{"formula": "AlBi₂Nd", "sg": "#140", "xc": "r2SCAN+rVV10", "formation enthalpy [eV/atom]": -0.5}
{"formula": "Y2MnRh4B4", "sg": "Fmmm", "xc": "DFT (r2SCAN)", "theoretical band gap Eg [eV]": 0.0}
{"formula": "rutile F₂Mg", "xc": "hybrid DFT (HSE06)", "theoretical smallest direct band-gap energy Eg,dir [eV]": 9.47, "measured": "band gap 12.4 eV (reflectance)"}
{"formula": "ordered Sr₀.₅Ca₀.₅FeAs₁.₅P₀.₅", "sg": "#6", "xc": "DFT (r2SCAN)", "density ρ [g cm⁻³]": 4.94, "decomposition energy ΔEd (compound minus competing phases) [meV/atom]": 33, "energy of cohesion [eV/atom]": 3.93, "total DOS at the Fermi energy [per eV per atom]": 0.05}
{"formula": "BaMn3Se4", "sg": "P3121", "xc": "DFT (r2SCAN)", "stabilisation energy of non-collinear magnetic order with respect to the lowest-energy collinear order [meV per magnetic atom]": 9.7, "frozen-geometry noncollinear (NCL) energy gain [meV per magnetic atom]": 10.2, "noncoplanar energy gain ΔE vs. the lowest collinear or coplanar spin arrangement [meV per magnetic atom]": 0.0, "energy gain of the lowest magnetic state found (collinear or noncollinear) over the trial's own order [meV per magnetic atom]": 9.7, "energy gain of the most stable spin configuration, collinear or otherwise, over ferromagnetic alignment [meV per magnetic atom]": 122}
{"formula": "AuGa₃O₆", "sg": "#10", "xc": "DFT (r2SCAN)", "theoretical band gap Eg [eV]": 1.8}
{"formula": "ClI₂Sb", "sg": "#2", "case": "start: r²SCAN, carriers: both", "xc": "G0W0 from r2SCAN, with spin-orbit coupling where it matters, averaged at 300 K, over all directions", "average electron effective mass (G0W0) [m₀]": 1.08, "average hole effective mass (G0W0) [m₀]": 1.33}
{"formula": "ordered LiIn₀.₅Al₀.₅Te₂", "sg": "#82", "xc": "r2SCAN+rVV10", "total magnetic moment per atom [Bohr magnetons per atom]": 0.0}
{"formula": "Na₂NbSe₃", "sg": "#193", "xc": "DFT (r2SCAN)", "maximum hopping amplitude t_max of the frontier d bands [eV]": 0.208, "energy spread of the frontier d-orbital levels [eV]": 0.03, "energy width W of the d bands nearest the Fermi level [eV]": 1.35, "number of dimensions spanned by the strong hopping paths": 2}
{"formula": "NaNiO₂", "sg": "#152", "xc": "hybrid DFT (HSE06)", "theoretical smallest direct band-gap energy Eg,dir [eV]": 2.95, "density ρ [g cm⁻³]": 3.69, "decomposition energy ΔEd (compound minus competing phases) [meV/atom]": 153, "measured": "NaNiO2 (monoclinic low-temperature form, C2/m): density 4.72 g/cm³"}
{"formula": "Zn3TeS2", "sg": "Cc", "xc": "hybrid DFT (HSE06)", "theoretical band gap Eg [eV]": 2.6}
{"formula": "Au₂RaS₄Sn", "sg": "#50", "case": "start: r²SCAN", "xc": "derived from DFT (r2SCAN)", "r2SCAN mean-field band gap underlying one-shot GW [eV]": 1.96}